{"compound": "MgZn4S4Se", "space_group": "R3m", "system": "+4.5% uniaxial strain along [0001]", "method": "PBEsol", "remark": "doubtful: the cell isn't fully relaxed", "volume [Å³/atom]": 21.2}
{"compound": "Al4P3N", "space_group": "P-43m, #215", "method": "PBE+D3", "Hill-averaged Poisson ratio": 0.266, "empirical-model Hv [GPa]": 8.619, "polycrystalline longitudinal sound velocity [km s⁻¹]": 8.364, "transverse elastic wave velocity in the polycrystal [km s⁻¹]": 4.723, "Debye temperature (elastic) [K]": 603.3}
{"compound": "Na3OCl", "space_group": "Pm-3m", "method": "LDA", "volume [Å³/atom]": 16.9, "lab value": "volume 18.18 Å³/atom (diffraction)"}
{"compound": "TiS2", "space_group": "P-3m1", "method": "GFN1-xTB (tight binding)", "remark": "doubtful: it relaxed to a cell whose proportions differ from the given one's by over 8%", "volume [Å³/atom]": 17.3, "lab value": "volume 19.14 Å³/atom (diffraction)"}